First-principles data

Crystal, Symmetry, Theory, Result, lab value
rubidium dichromate (Rb2Cr2O7), "C2/c, No. 15", HSE, theoretical smallest direct gap 4.32 eV; theoretical band-gap energy (incl. SOC) 4.31 eV, -
chalcopyrite silver aluminium telluride, -, HSE, theoretical smallest direct gap 2.06 eV, "band gap = 2.27 eV (chalcopyrite, direct)"
ordered Mg0.75Cd0.25Te, "P-43m, No. 215", HSE, theoretical smallest direct gap 2.76 eV, "Mg0.75Cd0.25Te (alloy, F-43m): band gap = 2.8 eV (film)"
stannite CdAg2GeSe4, "I-42m, No. 121", HSE, theoretical smallest direct gap 0.85 eV, -
stannite-type GaZn2CuS4, -, HSE, theoretical smallest direct gap 2.58 eV; theoretical band-gap energy (incl. SOC) 2.58 eV; ρ 4.18 g/cm³; energy relative to the most stable decomposition products 2 meV atom⁻¹, -
K2MgTe2, Ibam, HSE, theoretical smallest direct gap 3.33 eV; theoretical band-gap energy (incl. SOC) 3.07 eV, -
SnZr2O6, "P-31m, No. 162", HSE, theoretical smallest direct gap 4.40 eV, -
LuAuO2, R-3m, HSE, theoretical smallest direct gap 3.52 eV; theoretical band-gap energy (incl. SOC) 3.23 eV, -
rhodochrosite (manganese(II) carbonate), "R-3c, No. 167", HSE, theoretical smallest direct gap 5.52 eV, -
BaZnOS, Cmcm, HSE, theoretical smallest direct gap 3.65 eV; theoretical band-gap energy (incl. SOC) 3.40 eV; ρ 5.31 g/cm³; energy relative to the most stable decomposition products 2 meV atom⁻¹, "optical gap = 3.9 eV (give or take 0.3, at an unstated temperature, by diffuse-reflectance spectroscopy)"
potassium tellurite (K2TeO3), "P-3, No. 147", HSE, theoretical smallest direct gap 5.04 eV; theoretical band-gap energy (incl. SOC) 4.83 eV; ρ 3.40 g/cm³; energy relative to the most stable decomposition products -107 meV atom⁻¹, -
Be2ZnTe3, "Cc, No. 9", r2SCANh, theoretical smallest direct gap 3.26 eV; theoretical band-gap energy (incl. SOC) 2.58 eV; ρ 5.29 g/cm³; energy relative to the most stable decomposition products 11 meV atom⁻¹, -
CuZn2GaTe4, I-42m, r2SCANh, theoretical smallest direct gap 1.74 eV; theoretical band-gap energy (incl. SOC) 1.52 eV; ρ 5.77 g/cm³; energy relative to the most stable decomposition products 4 meV atom⁻¹, -
SrGaBO3F2, "P-62c, No. 190", r²SCAN, theoretical smallest direct gap 6.21 eV, -
AlGeO3, "R-3, No. 148", HSE, theoretical smallest direct gap 1.90 eV, -
SnNa4O3, "Cc, No. 9", HSE, theoretical smallest direct gap 2.77 eV; theoretical band-gap energy (incl. SOC) 2.62 eV, -
Zr5SrO11, "Cmcm, No. 63", HSE, theoretical smallest direct gap 5.49 eV; theoretical band-gap energy (incl. SOC) 5.40 eV, -
chalcopyrite magnesium silicon arsenide, -, HSE06+D3, theoretical smallest direct gap 1.68 eV; theoretical band-gap energy (incl. SOC) 1.64 eV; ρ 3.74 g/cm³; energy relative to the most stable decomposition products -5 meV atom⁻¹, "band gap = 1.83 eV, optical gap = 1.83 eV (at an unstated temperature)"
Ca5As4P4, "C2/m, No. 12", HSE, theoretical smallest direct gap 1.70 eV, -
sodium trititanate (Na2Ti3O7), "P2_1/m, No. 11", r2SCANh, theoretical smallest direct gap 4.54 eV; ρ 3.49 g/cm³; energy relative to the most stable decomposition products 7 meV atom⁻¹, "optical gap = 3.7 eV (pristine, undoped, UV-vis diffuse reflectance), density = 3.507 g/cm³"
beta-calcium tetraborate, -, HSE, theoretical smallest direct gap 8.90 eV; ρ 3.35 g/cm³; energy relative to the most stable decomposition products 18 meV atom⁻¹, -
Sn3Mg2O8, "P6_3mc, No. 186", r²SCAN, theoretical smallest direct gap 2.89 eV, -
Ta2Ca4O9, "P-3c1, No. 165", r2SCANh, theoretical smallest direct gap 6.01 eV; ρ 5.50 g/cm³; energy relative to the most stable decomposition products 15 meV atom⁻¹, -
Ba2La2Se5, Cmce, r²SCAN, theoretical smallest direct gap 1.79 eV, -
ZnCdTeSe, "R3m, No. 160", HSE, theoretical smallest direct gap 1.65 eV, -
TaBiCaO5, "Pbca, No. 61", r2SCANh, theoretical smallest direct gap 4.32 eV; theoretical band-gap energy (incl. SOC) 3.98 eV; ρ 7.43 g/cm³; energy relative to the most stable decomposition products 31 meV atom⁻¹, -
barium zincate (BaZnO2), "P3_121, No. 152", r²SCAN, theoretical smallest direct gap 2.87 eV, -
ZnSiAsP, I212121, HSE, theoretical smallest direct gap 1.84 eV; theoretical band-gap energy (incl. SOC) 1.75 eV, -
potassium tetraselenotungstate (K2WSe4), "Pnma, No. 62", HSE, theoretical smallest direct gap 1.81 eV, -
ordered Ga0.2Al0.8Sb, "R3m, No. 160", HSE, theoretical smallest direct gap 1.34 eV; theoretical band-gap energy (incl. SOC) 1.11 eV; ρ 4.46 g/cm³; energy relative to the most stable decomposition products 1 meV atom⁻¹, "Ga0.2Al0.8Sb (alloy, F-43m): band gap = 1.49 eV (300 K, cast ingot, p-type 8.6e17 to 2.8e18 cm-3, optical)"
ScMo2O6, P21/c, HSE, theoretical smallest direct gap 1.19 eV; ρ 5.43 g/cm³; energy relative to the most stable decomposition products 49 meV atom⁻¹, -
rhodium sesquioxide (Rh2O3), "R-3c, No. 167", HSE, theoretical smallest direct gap 2.73 eV; theoretical band-gap energy (incl. SOC) 2.55 eV; ρ 8.10 g/cm³; energy relative to the most stable decomposition products -153 meV atom⁻¹, "band gap = 1.4 eV (I), density = 8.2 g/cm³ (rhombohedral); Rh2O3 (III, Pbca): band gap = 1.2 eV"